* orthorhombic aluminum tantalate (AlTaO$_4$) in Cmc2$_1$, #36: GGA-PBEsol atomic volume 12 Å³/atom [expt.: AlTaO4 (C2/m): volume = 11.73 Å³/atom (diffraction)]